Q: What does PBE+D3(BJ) give for Ga₈TeSe₇ (P3m1) (under uniaxial strain of +1% in the [112̄0] direction)?
A: The volume is 25.3 Å³ per atom.

Task: estimate the DFT (r2SCAN) result for SnSi₇ (Cm).
Answer: volume 21.7 Å³ per atom

Q: What does SevenNet-l3i5+D3(BJ) (machine-learned potential) give for PbGeO₄ (Cmmm)?
A: The volume is 12.0 Å³ per atom.

Q: What does PET-OMAD-S (machine-learned potential) give for CsCl-type ruthenium aluminide (under uniaxial strain of -1.5% in the [001] direction)?
A: The volume is 13.1 Å³ per atom.
In the lab, unstrained RuAl (Pm-3m) shows a volume of 13.39 Å³/atom (diffraction).